First-principles data

orthorhombic MoW₅ in No. 65, under uniaxial strain of -3% in the [100] direction | PET-OMat-S (machine-learned potential) | volume 15.9 Å³ per atom
hydrophilite (CaCl₂) | LDA | volume 25.7 Å³ per atom [experiment: volume 28.09 Å³/atom (diffraction)]
rhombohedral Zr₅C₂N₃ in No. 166 | PET-OMat-S (machine-learned potential) | volume 12.5 Å³ per atom
CoAl2 in P-3m1 | rVV10 | volume 13.7 Å³ per atom
monoclinic ordered Mg₀.₅Zn₀.₅O in No. 8, Cm configuration, 56% heteroatomic pairs | PBEsol | volume 11.9 Å³ per atom
CaF2-type CoSi₂, P = 6 GPa | rSCAN | volume 12.2 Å³ per atom [experiment: CoSi2 (Fm-3m) at ambient pressure: volume 12.87 Å³/atom (diffraction)]
rhombohedral Ti₅C₂N₃ in No. 166 | PET-MAD-S 1.6 (machine-learned potential) | volume 9.8 Å³ per atom
tetragonal BaNi₂GePb in No. 107 | PET-OMat-S (machine-learned potential) | volume 22.8 Å³ per atom
cubic CsGeI₃ | AM05 | volume 41.1 Å³ per atom [experiment: CsGeI3 (R3m): volume 42.79 Å³/atom (293 K, diffraction)]
monoclinic BaLiB₃S₆ in No. 9, +2% (001) biaxial strain | PBE | volume 23.6 Å³ per atom [experiment: unstrained BaLiB3S6 (Cc): volume 22.00 Å³/atom (diffraction)]
tetragonal ordered Ge₀.₂₅Si₀.₇₅ in No. 115 | PBEsol | volume 20.8 Å³ per atom
R-Nb2O5 in C2/m | PBE+D3(BJ) | volume 14.0 Å³ per atom [experiment: volume 14.64 Å³/atom (diffraction)]
cubic Pd₅Hf in No. 216 | PBE | volume 16.5 Å³ per atom
In4As3Sb in Amm2, -4.5% biaxial strain in the (001) plane | PET-OMat-S (machine-learned potential) | volume 30.0 Å³ per atom
tetragonal Fe₂CuSr₃O₆ in No. 123, +0.8% (001) biaxial strain | PBEsol | volume 12.9 Å³ per atom
tetragonal IrMn₄Si₇ in No. 119 | PBE | volume 12.5 Å³ per atom